Calculations on tetragonal ordered HfGe0.5Si0.5O4 [I-4] with HSE06@PBE yield a computed smallest direct gap of 6.612 eV.
Calculations on rhombohedral ordered PbTe0.5S0.5 [R-3m] (+1.5% biaxial strain in the (0001) plane) with PBE0 yield a computed smallest direct gap of 1.670 eV.
With HSE06@PBE, we obtain for anatase-type tin dioxide [I41/amd] (-2% uniaxial strain along [110]) a computed smallest direct gap of 3.620 eV. Experimentally, unstrained SnO2 (rutile, P42/mnm) has a band gap of 3.5 eV.
Calculations on cubic TiGe [F-43m] with PW91 yield a computed smallest direct gap of 0.279 eV.
With optB88-vdW, we obtain for ZrSi3O8 [P-4m2] a computed smallest direct gap of 3.526 eV.
Calculations on Ca2SnO4 [Pbam] (+2.4% shear strain between [100] and [010]) with DFT (PBE) yield a computed smallest direct gap of 2.498 eV. Experiment gives unstrained Ca2SnO4 (Pbam) a band gap of 5.05 eV.
With HSE06@PBE, we obtain for cubic lithium fluoride [F-43m] (at 6 GPa) a computed smallest direct gap of 10.48 eV. Experiment gives LiF (rock-salt, Fm-3m) at ambient pressure a band gap of 14.0 eV (approximate).
Calculations on orthorhombic ordered Sn0.5Ge0.5N [Ima2] (+1% biaxial strain in the (001) plane, other dimensions held) with PBE0@PBE yield a computed smallest direct gap of 2.879 eV.
Calculations on rhombohedral K4CdP2 [R-3m] with HSE06@PBE yield a computed smallest direct gap of 1.624 eV.
With PBE0, we obtain for shcherbinaite (vanadium pentoxide) (-0.5% biaxial strain in the (100) plane) a computed smallest direct gap of 4.382 eV. In experiments on unstrained V2O5 (Pmmn), the smallest direct gap is 2.3 eV (powder, diffuse reflectance).
Calculations on tetragonal HfSn3O8 [P-42m] (at 2 GPa) with DFT (PBEsol) yield a computed smallest direct gap of 1.813 eV.
With DFT (PBEsol), we obtain for rhombohedral ordered In0.2Ga0.8P [R3m] a computed smallest direct gap of 1.093 eV.